rhombohedral KO3Nb (R3m) by PBEsol (remark: without LO-TO splitting) => top optical phonon 566 cm⁻¹ [expt.: highest zone-centre phonon 600 cm⁻¹ (A1(TO) frequency)]
Al2Sr (Fd-3m), constrained to the LaAl2 lattice by PET-OMAD-S (machine-learned potential) (remark: without LO-TO splitting) => top optical phonon 324 cm⁻¹
AlB2-type ZrB2 (P6/mmm) by PBEsol (remark: without LO-TO splitting) => top optical phonon 787 cm⁻¹
antifluorite sodium telluride by PBEsol (remark: without LO-TO splitting) => top optical phonon 157 cm⁻¹
Al5NbTi2 (P4/mmm) by PBEsol (remark: without LO-TO splitting) => top optical phonon 338 cm⁻¹
Co2YB2 (I4/mmm) by PBEsol (remark: without LO-TO splitting) => top optical phonon 612 cm⁻¹
rock-salt LaS (Fm-3m) by PET-OMat-S (machine-learned potential) (remark: without LO-TO splitting) => top optical phonon 251 cm⁻¹
cobalt arsenic sulfide (P213) by PET-OMAD-S (machine-learned potential) (remark: without LO-TO splitting) => top optical phonon 390 cm⁻¹
AlBaGeH (P3m1), external pressure of 2 GPa by PBE+D3(BJ) (remark: without LO-TO splitting) => top optical phonon 1283 cm⁻¹ [expt.: AlBaGeH (P3m1) at ambient pressure: highest zone-centre phonon 1250 cm⁻¹ (powder, infrared and inelastic neutron scattering)]
NaInSe2 (R-3m) by PBEsol (remark: without LO-TO splitting) => top optical phonon 201 cm⁻¹
FeSi-type ruthenium monosilicide (P213) by PBEsol (remark: without LO-TO splitting) => top optical phonon 446 cm⁻¹
InAlPAs (P3m1), +1.2% biaxial strain in the (0001) plane by PBEsol (remark: without LO-TO splitting) => top optical phonon 403 cm⁻¹
CuAgRhRu (F-43m) by MACE-MPA-0 (machine-learned potential) (remark: without LO-TO splitting) => top optical phonon 201 cm⁻¹
Ru3Ag (P4/mmm) by r2SCAN (remark: without LO-TO splitting) => top optical phonon 202 cm⁻¹
Al2YInN4 (I-4) by PBEsol (remark: without LO-TO splitting) => top optical phonon 673 cm⁻¹
δ-titanium dihydride (Fm-3m) by PBEsol (remark: without LO-TO splitting) => top optical phonon 1312 cm⁻¹